Calculated properties

Crystal & Symmetry & System & Theory & Result & experiment \\
\hline
GaAs & P6$_{3}$/mmc & at 4 GPa & SevenNet-l3i5 (machine-learned potential) & volume 18.8 Å³ per atom & GaAs (F-43m) at ambient pressure: volume 22.59 Å³/atom (diffraction) \\
Pb2SSe & P4/mmm & +3% uniaxial strain along [001], other dimensions held & HSE06@PBE & computed smallest direct gap 0.543 eV & unstrained PbS0.5Se0.5 (alloy, Fm-3m): band gap 0.33 eV (300 K) \\